DFT results

Crystal	Symmetry	Case	Functional	Remark	Result	measured
KCl	Cmcm	-	HSE06 hybrid DFT	-	theoretical E$_{gap}$ 6.01 eV	KCl (Fm-3m): band gap 8.5 eV
Ca$_3$GaAsO$_3$	P6$_3$/mmc	-	DFT-LDA	-	hole effective mass (harmonic mean over directions) 0.549 m_0	-
Sc$_2$InGa$_3$N$_6$	Pm	-	DFT (PBEsol)	-	theoretical E$_{gap}$ 0.42 eV	-
AlGaSb$_2$O$_8$	P2	-0.5% biaxial strain in the (001) plane	DD-r²SCANH	-	theoretical E$_{gap}$ 4.97 eV	-
In$_2$GaAlSb$_3$As	P1	-1% biaxial strain in the (001) plane	PET-MAD-S 1.6 (machine-learned potential)	without LO-TO splitting	maximum zone-center phonon frequency (no LO-TO splitting) 330 1/cm	-
CaLa$_2$SnN	P4/mmm	-	HISS	-	theoretical E$_{gap}$ 0.00 eV	-
Zr$_2$S$_3$Te	P3m1	-	HSE06 hybrid DFT	-	density of states within about 0.2 eV of the Fermi energy 0.143 states/eV per atom	-
Ga$_2$Al$_2$PSbAs$_2$	Fmm2	-	revPBE0+SOC	-	Voigt–Reuss–Hill shear modulus 43.84 GPa; Hill Young's modulus E$_H$ 108.8 GPa; Γ-point frequency of the computational cell's topmost phonon branch 410.3 1/cm; ΔE$_{mix}$ vs. Fmm2 Ga$_2$Al$_2$PAs$_3$ and Fmm2 Ga$_2$Al$_2$PSb$_3$ 11.04 meV atom⁻¹; Poisson's ratio (Voigt–Reuss–Hill average) 0.241; H$_V$ (empirical estimate) 6.619 GPa	-